| crystal | symmetry | system | experiment | method | remark | result |
|---|---|---|---|---|---|---|
| D0a Ni$_3$Ta | - | (0 0 1) slab, 9.1 Å thin film | - | PBE | - | mean distance to the closest neighbouring atom 2.500 angstrom; film thickness t from the outermost nuclear positions 7.326 angstrom; shortest interatomic distance 2.479 angstrom |
| B$_3$P$_2$N | Cmc2$_1$ | - | - | PBEsol | doubtful: it includes the strain energy of another functional's geometry | E$_{mix}$ (ref. BN and BP, both P63mc) 264.5 meV/atom |
| Mg3La | Fm-3m | - | - | r2SCAN | - | density of states within about 0.2 eV of the Fermi energy 0.422 states/eV per atom; mean Fermi speed 6.517 10⁵ m/s |
| MgZnSe2 | P63mc | (10-10) surface, 10.8 Å film | - | PBE | - | mean distance to the closest neighbouring atom 2.458 angstrom; film thickness t from the outermost nuclear positions 10.28 angstrom; shortest interatomic distance 2.313 angstrom |
| HgTe | P3221 | Zn substituting for Hg, 1 in 12 | - | PBE | - | energy of substitution -0.36 eV |
| A-type scandium sesquioxide | - | N substituting for O (6-fold site), 11.1% N substitution | undoped Sc2O3 (Ia-3): band gap = 6.3 eV | LDA | - | computed largest spacing between adjacent energy levels near the Fermi level 2.635 eV; computed energy separation between the highest filled and lowest empty states 0.000 eV |
| CoFe$_2$ | Fmmm | - | - | r2SCAN | - | net magnetization 2.40 μ_B/atom |
| ordered AlAs$_{0.25}$P$_{0.75}$ | P$\bar{4}$3m | - | - | HSE06@PBE | - | computed band gap 1.98 eV |
| InMgBa$_2$SiGe | Cm | - | - | r2SCAN | - | cell volume per atom 31.2 Å³/atom |
| PtRhW$_6$ | P4/mmm | Au substituting for Pt, sublattice concentration 1/4 | - | PBEsol | - | energy of substitution 1.16 eV |
| NiCo$_3$Si$_8$ | I4/mmm | neutral Si antisite on the Co site (site 2 of 2), 24-atom simulation cell | - | r2SCAN | - | density of states within about 0.4 eV of the Fermi energy 0.241 states/eV per atom |
| ordered In$_{0.5}$Ga$_{0.5}$Se | Pmn2$_1$ | - | - | PET-OMAD-S (machine-learned potential) | - | bulk modulus B$_0$ 30 GPa |